When Zn2Ti3O8 (P31c) is calculated with r2SCANh, the volume is 10.9 A^3/atom.

When BeThO3 (#221) is calculated with r2SCAN meta-GGA, the bulk modulus is 250 GPa.

When aluminum orthoborate (#12) (temperature: 300, grain: 20) is calculated with HSE06 hybrid DFT, the lattice contribution to the thermal conductivity at room temperature, maximum over all directions (Boltzmann transport, HSE06) is 60.48 W/mK, the isotopically pure mean κL at room temperature (HSE06, BTE) is 47.83 W/mK, the relative weight of the four-phonon channel in the scattering of phonons that carry heat, from HSE06-based Boltzmann transport at room temperature is 4.2 %, the phonon MFP at 50% of cumulative κL at room temperature from the HSE06 Boltzmann transport equation is 81.2 nm, the BTE-calculated a-axis lattice thermal conductivity κL at room temperature at the HSE06 level is 24.94 W/mK and the b-axis lattice thermal conductivity at room temperature (HSE06, phonon BTE) is 60.48 W/mK.

We ran r2SCAN meta-GGA on In2MoO6 (#150) and found that its formation enthalpy is -1.93 eV per atom.

When chalcopyrite copper indium sulfide (#122) (temperature: 300) is calculated with Boltzmann equation in PET-MAD, on a structure that the potential relaxed and DFT didn't, the coherence fraction κC/κL at room temperature (MLIP, BTE) is 2.18 %, the Γ_4ph/Γ_total of heat-carrying modes (300 K, BTE, ML potential) is 26.5 %, the thermal-conductivity-weighted median phonon mean free path at room temperature from the BTE with a machine-learning interatomic potential is 169.4 nm, the a-axis lattice thermal conductivity at room temperature (BTE, machine-learned potential) is 6.56 W/mK, the BTE-calculated LTC along the b axis at room temperature using a machine-learning force field (MLFF) is 6.56 W/mK and the c-axis κ_lat at room temperature from Boltzmann transport with a machine-learned force field is 6.83 W/mK. When CuInS2 (I-42d) is measured, the thermal conductivity is 0.037 W/(cm K), or 3.7 W/(m K) (chalcopyrite).

We ran anisotropic Eliashberg theory in r2SCAN on niobium diboride (#141) (spin-orbit: if heavy) and found that its Tc (anisotropic Eliashberg, r2SCAN, any SOC correction included) is 9.8 K.

We ran r2SCAN+rVV10 on GdFeO3-type barium zirconium sulfide and found that its aa component of the lattice thermal conductivity tensor at room temperature (BTE with r2SCAN force constants) is 1.97 W/mK, its BTE-calculated b-direction phonon thermal conductivity κph at room temperature in r2SCAN is 2.11 W/mK, its c-axis lattice thermal conductivity at room temperature from the Boltzmann transport equation with r2SCAN is 1.84 W/mK, its MFP below which phonons contribute 50% of κ_lat at room temperature (r²SCAN, BTE) is 6.8 nm, its κL (avg., isotopically pure, 300 K, r2SCAN-BTE) is 1.99 W/mK and its Γ_4ph/Γ_total of heat-carrying phonons at room temperature (r2SCAN, BTE) is 9.0 %. As measured, it has a thermal conductivity of 1.55 W/(m K) (295 K, time-domain thermoreflectance).

When Mg3MoO6 (#146) is calculated with r2SCAN meta-GGA, the aa component of the lattice thermal conductivity tensor at room temperature (BTE with r2SCAN force constants) is 6.74 W/mK, the BTE-calculated b-direction phonon thermal conductivity κph at room temperature in r2SCAN is 6.74 W/mK, the c-axis lattice thermal conductivity at room temperature from the Boltzmann transport equation with r2SCAN is 6.13 W/mK, the MFP below which phonons contribute 50% of κ_lat at room temperature (r²SCAN, BTE) is 36.9 nm, the κL (avg., isotopically pure, 300 K, r2SCAN-BTE) is 6.63 W/mK and the Γ_4ph/Γ_total of heat-carrying phonons at room temperature (r2SCAN, BTE) is 4.4 %.

We ran Boltzmann equation in PET-MAD, on a structure that the potential relaxed and DFT didn't on CsGaO2 (#122) (temperature: 300) and found that its coherence fraction κC/κL at room temperature (MLIP, BTE) is 29.00 %, its Γ_4ph/Γ_total of heat-carrying modes (300 K, BTE, ML potential) is 29.0 %, its thermal-conductivity-weighted median phonon mean free path at room temperature from the BTE with a machine-learning interatomic potential is 1.5 nm, its a-axis lattice thermal conductivity at room temperature (BTE, machine-learned potential) is 1.60 W/mK, its BTE-calculated LTC along the b axis at room temperature using a machine-learning force field (MLFF) is 1.60 W/mK and its c-axis κ_lat at room temperature from Boltzmann transport with a machine-learned force field is 1.10 W/mK.

We ran HSE06 hybrid DFT on BeAl2TiO6 (#62) and found that its calculated direct gap Eg^dir is 5.19 eV.

When Tb4Ga2O9 (P21/c) is calculated with Boltzmann equation in r2SCAN, the r2SCAN coherence fraction κC/(κP + κC) at room temperature is 22 %, the lattice thermal conductivity anisotropy ratio κ_max/κ_min at room temperature (BTE, r2SCAN) is 1.32, the lattice thermal conductivity along the least conductive direction at room temperature (BTE, r2SCAN) is 2.05 W/mK, the mean relative phonon linewidth at room temperature (r2SCAN) is 3.4 % and the r2SCAN BTE lattice thermal conductivity at room temperature, averaged over x, y and z is 2.39 W/mK.

When K6Hf2TiTe6Cl3 (#162) is calculated with r2SCAN+rVV10, the formation enthalpy is -1.47 eV per atom.